| compound | symmetry | case | method | remark | result | expt. |
|---|---|---|---|---|---|---|
| Zr$_{3}$HfO$_{8}$ | #1 | - | PBEsol | - | longitudinal speed of sound in a polycrystal 7.017 km/s; transverse speed of sound in a polycrystal 3.850 km/s; elastic Debye temperature 571.6 K | - |
| Na2AgAsS4 | I-4 | - | PBEsol | doubtful: two programs disagree under PBEsol | Poisson's ratio (Hill average) 0.351; transverse speed of sound in a polycrystal 1.768 km/s; elastic Debye temperature 209.2 K | - |
| TaRuFeZn | F-43m | - | PBEsol | - | magnetic moment 0.2 μB per atom | - |
| PbAuAs | #156 | at the lattice parameters of AuSbAs | HSE06 | - | calculated band gap 0.0 eV | - |
| YKFr$_{2}$I$_{6}$ | #225 | - | PBEsol | - | formation energy -1.6 eV per atom | - |
| K2HgTe2 | I4/mmm | - | HSE06 | - | formation energy -0.8 eV per atom | - |
| Ga4Al3N5As2 | Cm | - | r2SCAN | - | formation energy -0.6 eV per atom | - |
| ZrVW4 | F-43m | - | PET-OMAD-S (machine-learned potential) | without LO-TO splitting | highest zone-center phonon 293 cm⁻¹ | - |
| ZnMg$_{2}$As$_{2}$ | #156 | - | HSE06 | - | calculated smallest direct gap 1.448 eV | - |
| AuLaSbH | #156 | - | PET-MAD-S 1.6 (machine-learned potential) | - | volume 21 Å³ per atom | - |
| Zn$_{2}$Ni$_{2}$NbTi | #164 | pressurized to 5 GPa | r2SCAN | - | lowest optical phonon at the zone centre (negative if imaginary) 104.8 cm⁻¹ | - |
| Zr4Ti4Si3Ge | I4mm | - | vdW-DF-cx | doubtful: it includes the strain energy of another functional's geometry | energy of mixing from ZrTiSi and ZrTiGe in the P4/nmm structure 0.026 meV/atom | - |
| AlGa$_{2}$PSb$_{2}$ | #156 | -2% isotropic strain within the (10-10) plane | vdW-DF3-opt2 | - | density of states within about 0.2 eV of the Fermi level 0.044 states/eV per atom | - |
| GaAuNi$_{2}$ | #65 | - | LDA | - | volume 13 Å³ per atom | - |
| PbSr$_{3}$O$_{4}$ | #38 | +1.5% isotropic strain within the (100) plane | HSE06 | - | calculated smallest direct gap 2.801 eV | - |
| Pt3TeS3Se2 | P3m1 | - | r²SCAN+D3(BJ) | - | lowest optical phonon at the zone centre (negative if imaginary) 29.07 cm⁻¹ | - |
| Ga$_{3}$ZnSr$_{2}$ | #8 | - | r2SCAN | - | volume 23 Å³ per atom | - |
| delafossite AlCuO$_{2}$ | #166 | - | HISS | without LO-TO splitting | highest zone-center phonon 800 cm⁻¹ | highest zone-centre phonon 767 cm⁻¹ (delafossite, powder, Raman spectroscopy) |
| LiCd2InS4 | I-42m | - | PBEsol | - | elastic constant C13 42.73 GPa; elastic constant C33 62.65 GPa; elastic constant C44 25.49 GPa; Poisson's ratio (Hill average) 0.345; longitudinal speed of sound in a polycrystal 4.103 km/s; transverse speed of sound in a polycrystal 1.997 km/s | - |
| BiFe$_{2}$SbO$_{8}$ | #71 | ε_[100] = +1.6%, uniaxial | PBEsol | - | largest spin moment on one atom 1.804 μB; energy relative to the unstrained cell 2.074 meV/atom; uniaxial stress, positive in tension 3.766 GPa | - |
| GaPOTeSe$_{2}$ | #1 | - | SevenNet-l3i5 (machine-learned potential) | - | lowest optical phonon at the zone centre (negative if imaginary) 38.88 cm⁻¹ | - |
| antiperovskite Mn4N | Pm-3m | at 6 GPa | HSE06 | - | calculated band gap 0.0 eV | - |
| CsHO | #36 | - | HSE06 | - | calculated band gap 5.4 eV | - |
| LaMoN3 | Pmc21 | - | HSE06 | without LO-TO splitting | highest zone-center phonon 967 cm⁻¹ | - |
| Ti2AlC | R-3m | -1% biaxial strain in the (11-20) plane | PET-OMat-S (machine-learned potential) | - | lowest optical phonon at the zone centre (negative if imaginary) 183.6 cm⁻¹ | - |
| ReNb$_{2}$ZrS$_{8}$ | #156 | +1.6% isotropic strain within the (0001) plane | PBEsol+DMFT | - | calculated band gap 0.0 eV | - |
| Be$_{4}$SO$_{3}$ | #38 | -1% isotropic strain within the (001) plane | PBEsol | - | lowest optical phonon at the zone centre (negative if imaginary) 133.9 cm⁻¹; mean electronic relative permittivity 3.969; long-wavelength refractive index (mean over directions) 1.992 | - |
| Fe$_{4}$Y$_{2}$Si$_{3}$Ge | #38 | -1.2% isotropic strain within the (001) plane | MS1 | - | density of states within about 0.2 eV of the Fermi level 0.885 states/eV per atom | - |
| K$_{2}$GeBr$_{4}$ | #12 | +0.5% isotropic strain within the (001) plane | PBEsol | - | lowest optical phonon at the zone centre (negative if imaginary) -26.73 cm⁻¹; mean electronic relative permittivity 4.068; long-wavelength refractive index (mean over directions) 2.017 | - |
| Rh$_{2}$PtIr | #10 | - | HSE06 | - | calculated band gap 0.0 eV | - |
| Sb4S2Te3Se | Pm | - | HSE06+D3(BJ) | doubtful: it includes the strain energy of another functional's geometry | energy of mixing from Sb2STe2 and Sb2SSe2 in the R-3m structure 1.932 meV/atom | - |
| SnHf$_{2}$S$_{5}$Se | #156 | - | r²SCAN+D3(BJ) | - | volume 23 Å³ per atom | - |